First-principles data

crystal, symmetry, case, measured, functional, volume [Å³ per atom]
SnSiGeC, R3m, -, -, PW91, 19.0
Ga2AlAs3, P3m1, -, -, optB88-vdW, 24.1
high-temperature tetragonal La2CuO4, -, "biaxial ε_∥ = +3.6%, (110) plane", unstrained La2CuO4 (Cmce): volume 13.63 Å³/atom (diffraction), PET-MAD-S 1.6 (machine-learned potential), 13.9
Cs3KRb2Cl3Br3, Cmm2, "biaxial ε_∥ = +1.2%, (010) plane", -, PET-OMat-S (machine-learned potential), 37.0
ordered Si0.5Ge0.5, P3m1, -, -, LDA, 20.6
In2STe2, R3m, -, -, PBE+D3(BJ), 27.1
γ-InSe, R3m, -1% strain applied along the [0001] axis, -, LDA, 27.4
PtCuNi, F-43m, -, -, PBEsol, 14.2
In3AsSb2, I-4m2, -, -, LDA, 31.6
ordered Sn0.25Ge0.375Si0.375, Cm, -0.8% strain applied along the [001] axis, -, MACE-MPA-0 (machine-learned potential), 24.7
FeCo2NiAl8, P4/mmm, pressurized to 4 GPa, -, PET-MAD-S 1.6 (machine-learned potential), 14.3
Rb2FeAs2O7, Cc, -, -, PBE+U, 20.7